Calculated properties

With DFT (r2SCAN), we obtain for In2PdMg3Ho3H [Amm2] an energy of formation of -0.6 eV/atom. Calculations on Cu2La [P6/mmm] with DFT (PBE) yield a volume of 21 Å³/atom. In experiments on Cu2La (P6/mmm), the volume is 20.81 Å³/atom (diffraction). With r2SCAN+rVV10, we obtain for Hg3S2 [C2/m] a density of 8.78 g/cm³ and a cohesive energy of 1.81 eV/atom. Calculations on Th8Mo4O49P8 [P1] with r2SCAN+U yield a calculated least direct gap of 3.47 eV. Calculations on Li4Co3O10P2 [C2] (element: Li) with r2SCAN+U yield a mean binding energy of the Li of 4.01 eV per atom, a mean voltage for removing all the Li of 4.01 V, a swelling with the Li, against the emptied crystal of -7.6 %, an energy above rivals with all the Li removed of 151 meV per atom and a specific energy as a cathode for Li of 1008 Wh/kg. With DFT (PBE), we obtain for FeMn2F6 [C2/m] a net moment of 0.7 μB/atom. Calculations on Ca2MnWO6 [P21/c] with hybrid DFT (HSE06) yield a largest atomic moment of 4.21 μB and a magnetisation of 0.00 T. In experiments on it, the ordered moment is 4.91 μB (for Mn, 1.9 K, neutron powder diffraction). With DFT (r2SCAN), we obtain for AlPd4Ti4Mg [P4/mmm] an energy of formation of -0.6 eV/atom. With DFT (r2SCAN), we obtain for BaS2C2N2 [C2/c] an energy of formation of -0.6 eV/atom. Calculations on FeLiP2O7 [C2] with r2SCAN+U yield a calculated least direct gap of 2.91 eV. When FeLiP2O7 (P21) is measured, the optical gap is 2.58 eV (single crystal, absorption edge in optical transmission). Calculations on Cl3AsF6 [P2/c] with r2SCAN+D4 yield a net moment of 0.0 μB/atom. With r2SCAN+rVV10, we obtain for MgCuLaTe3 [Cmcm] a shear modulus of 22 GPa and a Young's modulus of 59 GPa. With DFT (r2SCAN), we obtain for KTaO3 [Ima2] a calculated least direct gap of 4.33 eV. In experiments on KTaO3 (Pm-3m), the smallest direct gap is 4.15 eV (295 K, spectroscopic ellipsometry). With DD-r2SCANH, we obtain for Li2SiF6 [P2_12_12] an excess of the least direct gap over the band gap by DD-r2SCANH of 0.00 eV. Calculations on CrGeO4 [I41md] with DFT (r2SCAN) yield a density of 5.58 g/cm³, an energy above competing phases of 26 meV/atom, a cohesive energy of 5.10 eV/atom and a states at Fermi level of 0.09 per eV per atom. Calculations on Co4LiGe3 [Im-3m] with a learned potential, on a structure that the potential relaxed and DFT didn't yield a volume by a learned potential, on a structure that it relaxed and DFT didn't of 11.41 Å³ per atom, a formation energy by a learned potential, on a structure that it relaxed and DFT didn't of -0.164 eV per atom and an energy above rivals by a learned potential, on a structure that it relaxed and DFT didn't of 83 meV per atom.